Computed values

With DFT-r2SCAN, we obtain for CaAl$_2$O$_4$ in #11 a theoretical band gap of 5.32 eV.

With DFT-HSE06, we obtain for ZnInSbSe in #160 a theoretical band gap of 0.20 eV.

Calculations on Zr$_4$AlC$_3$ in #194 with DFT-r2SCAN yield a theoretical band gap of 0.00 eV.

Calculations on Ta6W3Mo in P21/m with DFT-r2SCAN yield a theoretical band gap of 0.00 eV.

With DFT-HSE06, we obtain for FeC$_2$O$_4$·2H$_2$O in #15 a theoretical band gap of 2.73 eV.

With DFT-HSE06, we obtain for double perovskite Ba$_2$InTaO$_6$ a theoretical band gap of 5.94 eV.

With GW (G0W0 from r2SCAN), we obtain for corundum-type In$_2$O$_3$ in #167 a theoretical band gap of 3.04 eV. When it is measured, the optical gap is 3.08 eV (rhombohedral (corundum-type), from the matched diffraction card and hexagonal indexing, powder, UV-visible absorption).

With DFT-HSE06, we obtain for RbSeS$_4$ in #2 a theoretical band gap of 1.76 eV.

Calculations on Na$_4$SnS$_4$ in #114 with DFT-HSE06 yield a theoretical band gap of 3.20 eV. When Na4SnS4 (tetragonal, second modification) is measured, the band gap is 3.25 eV.

With DFT-r2SCAN, we obtain for Sc$_2$AsO$_2$ in #139 a theoretical band gap of 0.00 eV.

With DFT-r2SCAN, we obtain for Cd4MnS5 in R3m a theoretical band gap of 1.58 eV.

Calculations on InO(OH) in #31 with r2SCAN+rVV10 yield a theoretical band gap of 2.58 eV. In the lab, InO(OH) (Pmn21) shows an optical gap of 3.7 eV (at an unstated temperature, by diffuse reflectance, on a powder).

Calculations on InGeSe in #166 with optB86b-vdW yield a theoretical band gap of 0.00 eV.

With DFT-HSE06, we obtain for Sb(AsF$_6$)(OH)Cl$_3$ in #62 a theoretical band gap of 4.48 eV.

Calculations on LaNi4Ga in P-6m2 with DFT-r2SCAN yield a theoretical band gap of 0.00 eV.

Calculations on ordered GeTe$_{0.5}$Se$_{0.5}$ in #166 with DFT-HSE06 yield a theoretical band gap of 0.48 eV.

With DFT-HSE06, we obtain for ZnRe$_2$O$_8$ in #164 a theoretical band gap of 5.48 eV.

Calculations on Rb$_2$AlH$_5$ in #62 with DFT-HSE06 yield a theoretical band gap of 4.28 eV.

Calculations on Cs$_3$Fe$_2$F$_9$ in #194 with r2SCAN+U yield a theoretical band gap of 3.97 eV.

With DFT-HSE06, we obtain for CaSi2O5 in P-1 a theoretical band gap of 6.94 eV.

Calculations on Mg$_2$Ge$_2$As$_3$P in #5 with DFT-HSE06 yield a theoretical band gap of 1.77 eV.

With DFT-r2SCAN, we obtain for Cr$_2$VO$_6$ in #136 a theoretical band gap of 0.00 eV.

With DFT-HSE06, we obtain for Cd$_4$MnTe$_5$ in #82 a theoretical band gap of 1.93 eV. In the lab, Cd0.8Mn0.2Te (alloy, F-43m) shows a band gap of 1.9 eV (0 K, band-edge photoluminescence).

With DFT-HSE06, we obtain for Rb$_2$P$_2$S$_6$ in #71 a theoretical band gap of 2.74 eV.

Calculations on Tl3S2 in P21/m (start: r²SCAN) with GW (G0W0 from r2SCAN) yield a theoretical band gap of 1.32 eV.

With DFT-HSE06, we obtain for Cs2MgF4 in I4/mmm a theoretical band gap of 8.45 eV.

Calculations on CaZrGeO$_5$ in #2 with DFT-HSE06 yield a theoretical band gap of 5.69 eV.

Calculations on BaGe$_6$N$_8$ in #44 with DFT-r2SCAN yield a theoretical band gap of 3.44 eV.

With DFT-HSE06, we obtain for tetragonal PtO a theoretical band gap of 1.04 eV. In experiments on PtO (phase not stated), the band gap is 1.3 eV (anodic passive film on the metal).

Calculations on Pb$_3$Mn$_3$(TeO$_6$)(PO$_4$)$_2$ in #150 with DFT-r2SCAN yield a theoretical band gap of 1.91 eV.

With DD-r2SCANH with spin-orbit coupling, we obtain for Ra$_2$GaSbS$_5$ in #62 a theoretical band gap of 3.70 eV.

Calculations on Cu$_3$SiO$_4$ in #67 with DFT-HSE06 yield a theoretical band gap of 2.09 eV.